beta-Si3N4 (P63/m)
functional: DFT (PBE)
volume: 10.7 Å³/atom
observed: volume = 10.40 Å³/atom (295 K, diffraction)

PtSeTe (Cm, #8)
functional: DFT (PBEsol)
volume: 22.2 Å³/atom

TiTaO4 (Cmmm)
functional: RPBE
volume: 11.7 Å³/atom

monoclinic aluminum niobate (C2/m, #12)
functional: DFT (PBEsol)
volume: 11.8 Å³/atom